Computed values

Task: estimate the MACE-MPA-0 (machine-learned potential) result for rhombohedral Cu3In2Sn3 [R-3m, rhombohedral] (remark: without LO-TO splitting).
Answer: top optical phonon 206 cm-1

Task: estimate the MACE-MPA-0 (machine-learned potential) result for hexagonal CsGdS2 [P63/mmc, hexagonal].
Answer: volume 30.2 Å³/atom
When it is measured, the volume is 29.35 Å³/atom (293 K, diffraction).

Task: estimate the PBE0 result for orthorhombic GeSi5 [C222, orthorhombic] (under biaxial strain of -1.5% in the (001) plane).
Answer: calculated smallest direct gap 1.675 eV

Task: estimate the SevenNet-l3i5 (machine-learned potential) result for LaNi2In [R-3m].
Answer: bulk modulus 82 GPa

Q: What does DFT (r2SCAN) give for trigonal Mg2Ti4CN [P-3m1, trigonal]?
A: The density of states within about 0.2 eV of the Fermi level is 0.598 states/eV per atom.

Q: What does MACE-MPA-0 (machine-learned potential) give for orthorhombic RhNiAgIn3 [Amm2, orthorhombic]?
A: The lowest optical phonon at the zone centre (negative if imaginary) is 19.06 cm⁻¹.

Q: What does SCAN give for hexagonal Cu6ZnGa [P-6m2, hexagonal]?
A: The density of states within about 0.2 eV of the Fermi level is 0.305 states/eV per atom.

Task: estimate the SevenNet-0 (machine-learned potential) result for triclinic Cs2ScAlC4O12 [P-1, triclinic].
Answer: bulk modulus 46 GPa

Task: estimate the rVV10 result for r-BN [R3m] (+3% shear strain between [1-100] and [11-20]).
Answer: mean electron mass 0.51 m_e

Task: estimate the hybrid DFT (HSE06) result for tetragonal KNaCdSnS4 [I-4, tetragonal] (+1.5% [100]/[001] shear strain).
Answer: mean electron mass 0.30 m_e

Task: estimate the HSE03 result for Sn5S2SeTe2 [I4mm] (at 2 GPa) (remark: doubtful: the gap is so narrow that the bands may be crossed or inverted).
Answer: calculated band gap 0.14 eV

Task: estimate the CHGNet 0.3.0 (machine-learned potential) result for tetragonal Ba2SrHf3O9 [P4/mmm, tetragonal] (at 1.5 GPa).
Answer: volume 14.5 Å³/atom

Q: What does DFT (r2SCAN) give for Nb4CoPt3Si4 [Pm]?
A: The volume is 14.7 Å³/atom.

Q: What does hybrid DFT (HSE06) give for trigonal RaBi2O6 [P-31m, trigonal]?
A: The mean electron mass is 0.40 m_e.

Task: estimate the hybrid DFT (HSE06) result for Ag5Cu3 [I4mm] (remark: doubtful).
Answer: shear modulus (Hill average) 31.83 GPa, Young's modulus (Hill average) 86.27 GPa, Poisson's ratio (Hill average) 0.355, longitudinal speed of sound in a polycrystal 3.823 km/s, transverse speed of sound in a polycrystal 1.812 km/s and elastic Debye temperature 242.7 K

Q: What does hybrid DFT (HSE06) give for tetragonal Ge2SiN4 [I-42d, tetragonal]?
A: The calculated smallest direct gap is 4.448 eV and the median energy of the optical transitions is 10.75 eV.

Q: What does DFT (r2SCAN) give for tetragonal LaCo6As2 [P4/mmm, tetragonal]?
A: The density of states within about 0.2 eV of the Fermi level is 0.783 states/eV per atom, the spin polarisation near the Fermi level is -54.27 % and the largest spin moment on one atom is 2.244 μB.

Task: estimate the vdW-DF-cx result for rhombohedral InMoN2 [R-3m, rhombohedral].
Answer: density of states within about 0.2 eV of the Fermi level 0.626 states/eV per atom and mean Fermi velocity 3.705 10⁵ m/s

Q: What does LDA (VWN) give for rhombohedral MgSn2P2 [R-3m, rhombohedral]?
A: The density of states within about 0.2 eV of the Fermi level is 0.273 states/eV per atom.

Q: What does rVV10 give for hexagonal W2NbS6 [P-6m2, hexagonal]?
A: The density of states within about 0.2 eV of the Fermi level is 0.328 states/eV per atom.

Q: What does MACE-MPA-0 (machine-learned potential) give for orthorhombic TaVO4 [Pmn21, orthorhombic]?
A: The bulk modulus is 147 GPa.

Task: estimate the MS-PBEl result for monoclinic SiO2 [P21, monoclinic].
Answer: mean electron mass 0.56 m_e
In experiments on SiO2 (amorphous), the electron mass is 0.5 m_e (film, tunnelling effective mass, thermally grown thin oxide, Fowler-Nordheim tunnelling).

Task: estimate the rev-vdW-DF2 result for trigonal AlSBr [P3m1, trigonal].
Answer: volume 24.8 Å³/atom

Q: What does MS-PBEl give for HfTa2WO10 [P4] (at 10 GPa)?
A: The onset of strong absorption (10 per μm) is 4.002 eV, the reflectance at 589 nm is 16.50 %, the refractive index at 589 nm is 2.368, the extinction coefficient at 589 nm is 0.000, the refractive index at 193 nm is 2.538 and the extinction coefficient at 193 nm is 1.208.

Q: What does DFT (PBEsol) give for tetragonal FePdNi [I4mm, tetragonal]?
A: The bulk modulus is 206 GPa.

Task: estimate the SOGGA result for CaCuAuSn2 [P1] (remark: doubtful: it includes the strain energy of another functional's geometry).
Answer: energy relative to the P2/c order 2.062 meV/atom

Q: What does DFT (r2SCAN) give for cubic K3AsS4 [I-43m, cubic]?
A: The mean electron mass is 0.78 m_e.

Task: estimate the optB88-vdW result for rhombohedral Sr2SnI6 [R-3m, rhombohedral] (at 2 GPa).
Answer: calculated band gap 1.80 eV

Task: estimate the DFT (PBEsol) result for tetragonal Pb2Pt2SSe3 [P4mm, tetragonal].
Answer: energy of formation -0.28 eV/atom

Task: estimate the DFT (PBEsol) result for ZnAuSb [P63mc].
Answer: volume 21.3 Å³/atom

Task: estimate the DFT (PBEsol) result for CrMnCo4Al2 [P4/mmm] (remark: without LO-TO splitting).
Answer: top optical phonon 383 cm-1

Q: What does SevenNet-l3i5 (machine-learned potential) give for Ru3Ni5 [Cmmm]?
A: The bulk modulus is 252 GPa.